Simulation summary

Within HSE06, AlMnBi₂O₆ (P4/mmm, tetragonal) (at 8 gigapascals) is found to have a largest on-site spin moment of 3.241 μ_B.
zirconium disulphide (P3̄m1, trigonal) (biaxially strained by -0.5% in the (0001) plane) was studied in GW (G0W0@PBEsol), where its computed Eg equals 1.4 eV. In the lab, unstrained ZrS2 (P-3m1) shows a band gap of 1.7 eV.
Within LDA, MgAl (P4/mmm) is found to have a DOS within ~0.4 eV of EF of 0.395 states/eV per atom.
Within SCAN, LiRhAl2 (Fm-3m) is found to have an average volume per atom of 13 Å³/atom. Experiment gives it a volume of 13.35 Å³/atom (diffraction).